{"compound": "MoHfSiN", "space_group": "R3m, No. 160", "method": "PET-MAD-S 1.6 (machine-learned potential)", "remark": "without LO-TO splitting", "top zone-centre optical mode [cm⁻¹]": 527}
{"compound": "AuGaSSe", "space_group": "Cm, No. 8", "system": "ε_biax = +1% in the (001) plane", "method": "r2SCAN+D3(BJ)", "longest Ga bond length in the first coordination shell [angstrom]": 2.551, "strain along the (001) plane normal [%]": -1.550}
{"compound": "SnGe2Si5", "space_group": "P3m1", "method": "DFT-PBEsol", "density of states within about 0.2 eV of the Fermi energy [states/eV per atom]": 0.129}
{"compound": "TiSiC₂", "space_group": "P6₃mc, No. 186", "method": "revPBE", "calculated electronic band gap [eV]": 1.0}
{"compound": "SrAl4", "space_group": "I4/mmm", "method": "DFT (r2SCAN)", "volume [Å^3/atom]": 22}
{"compound": "Si₅GeN₈", "space_group": "Cc, No. 9", "method": "GFN1-xTB (tight binding)", "calculated direct band gap [eV]": 4.145}
{"compound": "gamma''-FeN", "system": "ε_biax = -2.4% in the (001) plane", "method": "PET-MAD-S 1.6 (machine-learned potential)", "volume [Å^3/atom]": 9, "measured": "unstrained FeN (F-43m): volume = 9.99 Å³/atom (diffraction)"}
{"compound": "Al", "space_group": "P6/mmm, No. 191", "method": "SCAN", "density of states at the Fermi energy [states/eV per atom]": 0.435, "energy relative to fcc [meV per atom]": 95.79}
{"compound": "PdFe₂", "space_group": "P6₃/mmc, No. 194", "method": "DFT-PBEsol", "formation energy [eV per atom]": 0.2}
{"compound": "Co₂Ni₅Al₇", "space_group": "P2/m, No. 10", "method": "DFT (LDA)", "shortest Al–neighbor distance in the first coordination shell [angstrom]": 2.429, "longest Al bond length in the first coordination shell [angstrom]": 2.870}
{"compound": "zinc-blende ZnSe", "space_group": "F-43m, No. 216", "system": "+2% axial strain in the [111] direction", "method": "DFT-PBEsol", "elastic strain energy [meV per atom]": 2.596, "uniaxial stress (tension positive) [GPa]": 1.962}
{"compound": "ZrVSi₂", "space_group": "Immm, No. 71", "system": "with the lattice vectors of TiVSi₂", "method": "DFT (r2SCAN)", "density of states within about 0.2 eV of the Fermi energy [states/eV per atom]": 0.537, "average electron speed at the Fermi level [10⁵ m/s]": 5.233}
{"compound": "Nd₄FeGa₁₂", "space_group": "Im-3m, No. 229", "method": "DFT-PBE", "volume [Å^3/atom]": 20}
{"compound": "TaTiSi₂", "space_group": "Cmmm, No. 65", "system": "ε_biax = +0.8% in the (010) plane", "method": "DFT-PBE", "density of states within about 0.2 eV of the Fermi energy [states/eV per atom]": 0.512}
{"compound": "Hf₃P₂S₃", "space_group": "P-62m, No. 189", "system": "+3.6% axial strain in the [11-20] direction", "method": "SevenNet-l3i5 (machine-learned potential)", "elastic strain energy [meV per atom]": 12.06, "uniaxial stress (tension positive) [GPa]": 5.503}
{"compound": "MnBr₂", "system": "freestanding sheet", "method": "PBEsol+U", "softest optical mode frequency at q = 0 (negative if unstable) [cm⁻¹]": 89.79}